First-principles data

[HSE06] CSiV₂ (P6₃/mmc), neutral Si_V center, supercell of 32 atoms: density of electronic states g(E) within roughly 0.4 eV on either side of the Fermi level = 0.362 states/eV per atom
[LDA] AlMoRu (110) (I4mm), 10.4 Å thick: density of electronic states g(E) within roughly 0.2 eV on either side of the Fermi level = 0.619 states/eV per atom
[r2SCAN] Co5Te6 (R-3), (10-11) surface, 5.4 Å film: WF = 4.6 eV
[PBEsol] Al₄As₅Ga (100) (I-4m2), 8.0 Å thick: valence band maximum below the vacuum level = 5.3 eV
[PBEsol] Au2Cu3 (R-3m), (0001) surface, 10.7 Å film: density of electronic states g(E) within roughly 0.2 eV on either side of the Fermi level = 0.287 states/eV per atom
[PBEsol] CaF₆Mn (001) (Fm-3m), 8.1 Å thick: surface energy σ = 0.3 J/m^2
[HSE06+D3(BJ)] AuAgF5 (C2/c), Cd substituting for Ag, 1 in 4: calculated HOMO-LUMO gap = 2.294 eV, net spin magnetic moment per cell = 1 μB, largest on-site spin moment = 0.628 μB
[HISS] PbPo₂Sn (R-3m) (remark: doubtful: the gap is so narrow that the bands may be inverted): harmonic mean of the directional hole effective masses = 0.065 m0
[r2SCAN] ReOF2 (C2/m), sheet, 1 layer (remark: doubtful): WF = 7.2 eV
[r²SCAN+rVV10] stannous chloride (SnCl₂) (C2/m), neutral Snᵢ center, supercell of 27 atoms: maximum host-atom displacement = 1.448 Å
[r2SCAN] BaCdOSe (P6₃mc), neutral V_O center, supercell of 32 atoms: calculated widest DOS gap near the Fermi level E_F = 1.138 eV, calculated HOMO-LUMO gap = 1.138 eV
[PBEsol] CuPd₂Sc, (100)-oriented film, film thickness ca. 10 Å, Miller indices {110} in the underlying tetragonal lattice, Au substitution at the outermost Cu positions: calculated energy gap = 0.0 eV
[HSE06] SrCrMn2F8 (Cmmm), (100) surface, 10.5 Å film (remark: not the ground state): surface energy σ = 0.4 J/m^2
[HSE06] C₄Hf₂NbTa (I4/mmm), neutral V_Hf center, supercell size: 32 atoms, reference: pure elements (remark: doubtful: it includes the strain energy of another functional's geometry): formation energy = 7.4 eV
[PET-MAD-S 1.6 (machine-learned potential)] Sc3TaNb2C6 (C2/m), (010) surface, 4.8 Å film: surface energy σ = 3.3 J/m^2
[DD-r²SCANH] 2H-CuO₂Sc, Re_Sc center, 25% Re doping: calculated widest DOS gap near the Fermi level E_F = 0.961 eV, calculated HOMO-LUMO gap = 0.000 eV, net spin magnetic moment per cell = 2 μB, largest on-site spin moment = 1.966 μB [lab value: undoped CuO2Sc (3-layer polytype, R-3m): optical gap = 3.88 eV (powder, UV-vis absorption spectra)]